First-principles data

| Formula | Space group | Case | Method | Cell volume per atom [A^3/atom] | lab value |
|---|---|---|---|---|---|
| SnAgCu2 | #225 | - | DFT (PBEsol) | 15 | - |
| HfZrN2 | C2/m | - | DFT (PBEsol) | 12 | - |
| M'-yttrium tantalate | #13 | relaxed from the Pc structure | MACE-MPA-0 (machine-learned potential) | 13 | volume = 12.22 Å³/atom (diffraction) |
| HgMgSe2 | P3m1 | - | PET-OMat-S (machine-learned potential) | 29 | - |